With r2SCANh, we obtain for KI in Fm-3m a highest zone-center phonon frequency with LO-TO splitting of 137 cm⁻¹ and a long-wavelength LO phonon frequency ω_LO of 137 cm⁻¹. When KI (Fm-3m) is measured, the zone-centre LO phonon is 139 cm⁻¹ (rock-salt, single crystal, from assignment of second-order Raman spectra).

With optB88-vdW, we obtain for infinite-layer LaNiO2 an average volume per atom of 13.2 Å3/atom.

Calculations on the cesium mercury sulfide Cs2Hg6S7 in P4_2nm with PBE+D3 yield a formation energy per atom of -0.46 eV atom⁻¹.

With revPBE, we obtain for the rubidium silver vanadium sulfide Rb2AgVS4 in Fddd a formation energy per atom of -0.96 eV atom⁻¹.

Calculations on beta-K2SO4-type dibarium silicate with rVV10 yield a computed E_gap of 4.67 eV.

Calculations on gamma-trisilicon tetranitride with optB86b-vdW yield a length of lattice vector a of 7.775 Å. As measured, it has a = 7.738 Å (spinel-type high-pressure modification).

Calculations on wurtzite zinc(II) oxide in P6_3mc with PBE0 (remark: the highest of several in any direction) yield a long-wavelength LO phonon frequency ω_LO of 588 cm⁻¹. As measured, it has a zone-centre LO phonon of 591 cm⁻¹ (wurtzite, E1, Raman).

Calculations on ZrSiS in P4/nmm with vdW-DF-cx (remark: the same as without the splitting, since it is a metal in vdW-DF-cx) yield a highest zone-center phonon frequency with LO-TO splitting of 355 cm⁻¹.

With QSGW, we obtain for claudetite (As2O3) in P21/c (on the r2SCAN+rVV10 structure) a computed E_g^dir of 7.23 eV. Measurements on it find a band gap of 4.0 eV (monoclinic).

Calculations on heptachromium tricarbide in Pnma with optB86b-vdW yield an average volume per atom of 9.2 Å3/atom. As measured, it has a volume of 9.63 Å³/atom (diffraction).

Calculations on KF in Fm-3m with BLYP yield a zone-center TO phonon frequency of 162 cm⁻¹. Measurements on it find a zone-centre TO phonon of 190 cm⁻¹ (cubic).

With optB88-vdW, we obtain for Cs2ZnGe3Se8 in P212121 a formation energy per atom of -0.67 eV atom⁻¹.

With LAK, we obtain for rhombohedral Bi in R-3m a longitudinal wave velocity v_l of 1.96 km s⁻¹, a shear sound velocity of 1.03 km s⁻¹ and a characteristic Debye temperature Θ of 89.9 K. Experiment gives it a longitudinal speed of sound of 2200 m/s, or 2.2 km/s (polycrystal), a transverse speed of sound of 1.1 km/s (293 K, isotropic solid) and a Debye temperature of 119 K (rhombohedral).

Calculations on calcium diiodide in P-3m1 with OFR2 yield a formation energy per atom of -1.71 eV atom⁻¹. Experimentally, it has a formation enthalpy of -537 kJ/mol, or -1.86 eV/atom (CdI2 type).

With DD-RSH-CAM with spin-orbit coupling, we obtain for BaAg2SnS4 in I222 (on the r2SCAN structure) a computed E_gap of 1.93 eV. In the lab, BaAg2SnS4 (I222) shows a band gap of 1.88 eV (orthorhombic, single crystal).

With revPBE+D3, we obtain for calcite-type manganese(II) carbonate (remark: D3 may have made this false) a length of lattice vector a of 4.805 Å and a unit cell dimension c of 15.576 Å. In experiments on it, a = 4.776, c = 15.69 Å (calcite structure, powder, 300 K, energy-dispersive XRD).

Calculations on scheelite-type barium tungsten oxide with HSE06, corrected for spin-orbit coupling yield a computed E_gap of 6.37 eV.

Calculations on samarium orthoaluminate perovskite with revTPSS yield an isotropic shear modulus of 118 GPa, an isotropic Young's modulus of 293 GPa, a ν_iso of 0.243, a C11 of 312 GPa, a C12 of 94.1 GPa and a C13 of 111 GPa. As measured, it has a shear modulus of 123 GPa (perovskite, isotropic aggregate value).

Calculations on rhombohedral antimony tritelluride in R-3m with r2SCAN+D3 (remark: of the electrons alone, at long wavelengths) yield a real part of the refractive index of 6.19 and a double refraction of 1.64. In experiments on Sb2Te3 (R-3m), the refractive index is 9 (trigonal).

With r2SCAN+rVV10, we obtain for chalcopyrite CuGaTe2 in I-42d an average volume per atom of 26.9 Å3/atom.

With r2SCANh, we obtain for KEuSiS4 in P21 a length of lattice vector a of 6.539 Å, a unit-cell parameter b of 6.702 Å, a unit cell dimension c of 8.591 Å and a β angle of 107.25 deg.

With RPBE, we obtain for lithium yttrium fluoride in I4_1/a a C33 of 130 GPa, a C44 of 32.9 GPa and a C66 of 23.7 GPa. Measurements on it find a C33 of 156 GPa (single crystal), a C44 of 40.9 GPa (tetragonal, single crystal, 298 K) and a C66 of 17.7 GPa (tetragonal, single crystal, 298 K).

Calculations on cubic perovskite potassium manganese trifluoride with HSE06 yield a computed E_g^dir of 5.20 eV.

With optB86b-vdW, we obtain for post-perovskite calcium iridate a C33 of 344 GPa, a C44 of 65.8 GPa and a C66 of 75.6 GPa.

With rVV10, we obtain for alpha-indium monochloride a formation energy per atom of -1.04 eV atom⁻¹. Measurements on it find a formation enthalpy of -186 kJ/mol (cubic).

With RPBE, we obtain for Ba2ZnSi2O7 in C2/c a low-frequency dielectric constant of 11.5. Experiment gives it a static permittivity of 7.5 (ceramic, microwave frequency).

With PET-OMat (a learned potential that was trained on PBE), at its own relaxed structure and not DFT's, we obtain for cementite-type Pd3Si an average volume per atom of 14.9 Å3/atom.

Calculations on zincblende boron monophosphide with r2SCANh yield an average volume per atom of 11.6 Å3/atom. As measured, it has a volume of 11.68 Å³/atom (diffraction).

Calculations on calcium tantalum oxynitride in Pmc2_1 with HSEsol yield an average volume per atom of 12.0 Å3/atom.

With RPBE, we obtain for tantalum nickel sulfide in Cmcm (remark: it relaxed far from the starting structure) a formation energy per atom of -0.90 eV atom⁻¹.

With r2SCAN-L, we obtain for CsSmGeSe4 in P2_12_12_1 a formation energy per atom of -1.30 eV atom⁻¹.

Calculations on the thallium tin sulfide Tl2SnS3 in C2/m (lattice parameters and atomic positions from r2SCAN+rVV10) with evGW0 yield a computed E_g^dir of 1.99 eV. Experimentally, it has a band gap of 1.44 eV (monoclinic).